With r2SCAN+D3(BJ), we obtain for GaN [No. 136] a V/N of 12 Å³/atom. When GaN (P63mc) is measured, the volume is 11.52 Å³/atom (diffraction).

Calculations on Cd3SnS2Te2 [No. 156] (under an applied pressure of 6 GPa) with vdW-DF3-opt2 yield a V/N of 28 Å³/atom.

With PET-OMAD-S (machine-learned potential), we obtain for In2SbBi [No. 122] a V/N of 36 Å³/atom.

Calculations on VAg [No. 129] with TM yield a V/N of 15 Å³/atom.

With DFT (LDA), we obtain for RbK2LaBr6 [No. 146] a V/N of 37 Å³/atom.

Calculations on BeZn3TeS3 [No. 8] with DFT-r2SCAN yield a V/N of 20 Å³/atom.

With r2SCAN+D3(BJ), we obtain for Sc3RhZn2 [No. 123] a V/N of 17 Å³/atom.

Calculations on WC-type ZrS with DFT-r2SCAN yield a V/N of 18 Å³/atom. Experiment gives ZrS (P4/nmm) a volume of 19.88 Å³/atom (diffraction).